{"formula": "BAl6P6As", "sg": "R3m", "xc": "HSE06 hybrid DFT", "calculated minimum direct energy gap [eV]": 1.380}
{"formula": "GaAl6P7", "sg": "R3m", "xc": "HSE06 hybrid DFT", "calculated minimum direct energy gap [eV]": 3.113, "reciprocal of the direction-averaged inverse hole effective mass [m0]": 0.359}
{"formula": "barium sulphite", "sg": "P2₁/m", "xc": "HSE06 hybrid DFT", "calculated minimum direct energy gap [eV]": 5.926}
{"formula": "Mg₅SSe₄", "sg": "I4/mmm", "xc": "evGW@r2SCAN", "calculated minimum direct energy gap [eV]": 3.720}
{"formula": "CaLaSbTe", "sg": "R3m", "xc": "r2SCAN meta-GGA", "calculated minimum direct energy gap [eV]": 1.309}
{"formula": "CsKH₂S₂", "sg": "Pm", "case": "-1% (100) biaxial strain", "xc": "GW (G0W0 from HSE06)", "calculated minimum direct energy gap [eV]": 5.781}
{"formula": "Ba₃Ti₂S₇", "sg": "I4/mmm", "case": "with the lattice vectors of Ba₃Hf₂S₇", "xc": "HSE12", "calculated minimum direct energy gap [eV]": 1.224}
{"formula": "Cd₅S₄Te", "sg": "R3m", "experiment": "CdS0.8Te0.2 (alloy, wurtzite, P63mc): optical gap = 2.0 eV (film, direct allowed transition, optical transmission)", "xc": "PBE0", "calculated minimum direct energy gap [eV]": 1.289}
{"formula": "AgCd2InSe4", "sg": "I-42m", "xc": "HSE06 hybrid DFT", "calculated minimum direct energy gap [eV]": 1.194}
{"formula": "Na2BeGeSe3S", "sg": "P1", "case": "-1.5% biaxial strain in the (001) plane", "xc": "DD-RSH-CAM", "calculated minimum direct energy gap [eV]": 3.865}
{"formula": "SnGeSiO₆", "sg": "P312", "case": "-3% (0001) biaxial strain", "xc": "N12", "calculated minimum direct energy gap [eV]": 3.180}
{"formula": "aluminium tantalate", "sg": "F4̄3m", "case": "with the lattice vectors of AlVO₄", "xc": "PBE0-1/3", "calculated minimum direct energy gap [eV]": 8.092}
{"formula": "rhombohedral tungsten disulphide", "experiment": "smallest direct gap = 2.06 eV (3R, 77 K, A exciton transition energy, exciton binding not added)", "xc": "DD-PBE0", "calculated minimum direct energy gap [eV]": 2.287}
{"formula": "SrPbMgO2ICl", "sg": "Cm", "xc": "HSE06 hybrid DFT", "calculated minimum direct energy gap [eV]": 4.043}
{"formula": "CuBiW₂O₈", "sg": "P1", "case": "+0.5% (001) biaxial strain", "experiment": "unstrained CuBiW2O8 (P1): smallest direct gap = 1.95 eV (powder, optical absorption)", "xc": "HSE06 hybrid DFT", "calculated minimum direct energy gap [eV]": 2.394}
{"formula": "Be2PN3", "sg": "Cmc21", "case": "at 5 GPa", "xc": "AM05", "calculated minimum direct energy gap [eV]": 4.904}